Q: What does r²SCAN give for GaInCa₂PN [Imm2, orthorhombic]?
A: The V/N is 21.1 Å^3/atom.

Q: What does r²SCAN-L give for Nb4VTl [Amm2] (remark: doubtful: it includes the strain energy of another functional's geometry)?
A: The ΔH_mix relative to V₅Tl (Cmmm) and Nb₅Tl (Cmmm) is 39.17 meV atom⁻¹.

Q: What does r²SCAN+rVV10 give for silicon monoselenide [C2/m, monoclinic]?
A: The unit-cell parameter a is 4.704 Å, the lattice parameter b is 12.56 Å, the unit cell dimension c is 3.979 Å, the ρ_calc is 3.385 g/cm³, the average nearest-neighbor distance is 2.306 Å and the Se–neighbour distance averaged over the 2 closest atoms is 2.306 Å.

Task: estimate the HSE06 result for substitutional Pd on the Sn site (PdSn) in 1T-tin(IV) selenide (site fraction 1/9).
Answer: theoretical largest gap near E_F 1.391 eV and theoretical energy gap between occupied and unoccupied states 1.391 eV
Measurements on undoped SnSe2 (1T layered hexagonal (trigonal), P-3m1) find a band gap of 1.0 eV (optical absorption).

Q: What does LDA give for a nanosheet of β-arsenic tritelluride (2-layer slab)?
A: The cleaving energy is 0.35 J m⁻².

Task: estimate the LDA result for neutral H in an interstitial position (Hᵢ) in Ir₆WTa [P6̄m2, hexagonal] (24 atoms per supercell).
Answer: near-Fermi-level density of states (DOS, window half-width ≈ 0.4 eV) 0.462 states/eV per atom

Q: What does PBEsol give for a (001)-oriented surface of orthorhombic perovskite RhSmO₃ (thickness t = 8.0 Å)?
A: The work function is 4.36 eV.

Q: What does BEEF-vdW give for Au substituting for Ni in WRu2Ni [P4/mmm] (1 in 8)?
A: The near-Fermi-level density of states (DOS, window half-width ≈ 0.4 eV) is 0.754 states/eV per atom.

Task: estimate the LDA result for MnScS₂ [P4/mmm, tetragonal].
Answer: V/N 15.6 Å^3/atom

Q: What does r²SCAN+SOC give for a sheet of PdZrWSe6 [Cm] (2 layers) (remark: doubtful)?
A: The work function is 5.61 eV.

Q: What does r²SCAN+D3(BJ) give for a neutral Po vacancy in Rb5AuO2Po [P4/mmm] (36-atom cell, from the pure elements)?
A: The defect formation enthalpy ΔH_f is 3.93 eV.

Q: What does r²SCAN give for a neutral Sb-on-As antisite in Al4AsSb3 [P3m1] (72-atom cell)?
A: The theoretical largest gap near E_F is 0.794 eV and the theoretical energy gap between occupied and unoccupied states is 0.794 eV.

Q: What does vdW-DF2 give for Pd₅Se₄ [P2₁/c, monoclinic]?
A: The V/N is 21.5 Å^3/atom.

Task: estimate the PBEsol result for Pt₆Pd₂W [Immm, orthorhombic].
Answer: near-Fermi-level density of states (DOS, window half-width ≈ 0.4 eV) 0.861 states/eV per atom and ΔH_mix relative to WPt₈ (I4/mmm) and WPd₈ (I4/mmm) -10.83 meV atom⁻¹

Q: What does GW (G₀W₀@r²SCAN) give for BiKSTe [R3m, rhombohedral]?
A: The theoretical minimum direct band gap is 2.207 eV.

Task: estimate the LDA result for In₅AgY [P4/mmm, tetragonal].
Answer: near-Fermi-level density of states (DOS, window half-width ≈ 0.4 eV) 0.438 states/eV per atom

Q: What does HSE06 give for Ni₃Pd₄TiGe₄ [P4̄2m, tetragonal]?
A: The magnetization M is 0.23 μ_B/atom.

Task: estimate the HSE06 result for a neutral Y-site vacancy (VY) (site 1 of 2) in ZrY₂CaP₄ [P2/m, monoclinic] (32-atom host supercell, chemical potentials taken from the elemental phases) (remark: doubtful: it includes the strain energy of another functional's geometry).
Answer: defect formation enthalpy ΔH_f 7.27 eV

Q: What does AM05 give for GaTi₃C [Cmmm, orthorhombic]?
A: The near-Fermi-level density of states (DOS, window half-width ≈ 0.4 eV) is 0.684 states/eV per atom.

Task: estimate the PBEsol result for a (111)-oriented surface of RhCa₈ [Fm3̄m, cubic] (thickness t = 6.4 Å) (remark: doubtful).
Answer: work function 2.79 eV

Q: What does PBEsol give for substitutional Ta on the Te site (TaTe) in double perovskite MgBa₂TeO₆ (site fraction 1/4) (remark: doubtful)?
A: The total spin magnetic moment of the cell is 0.290 μB and the largest local spin magnetic moment μ_spin is 0.025 μB.

Task: estimate the HSE06 result for substitutional Mo on the Ti site (MoTi) in Al₄ZnNi₂Ti [I4/mmm, tetragonal] (site fraction 1/4).
Answer: near-Fermi-level density of states (DOS, window half-width ≈ 0.4 eV) 0.243 states/eV per atom

Q: What does HSEsol+SOC give for a (001)-oriented surface of BiCa₂F [P4/nmm, tetragonal] (thickness t = 8.8 Å)?
A: The ionization potential is 2.90 eV.

Task: estimate the HISS result for a (010)-oriented surface of MoHfV₂O₈ [Cmm2, orthorhombic] (thickness t = 10.0 Å).
Answer: largest local spin magnetic moment μ_spin 1.570 μB